At the r2SCAN level, strontium gallate (I4̄2d) shows a volume of 13 Å3/atom. Measurements on SrGa2O4 (P21/c) find a volume of 14.42 Å³/atom (diffraction).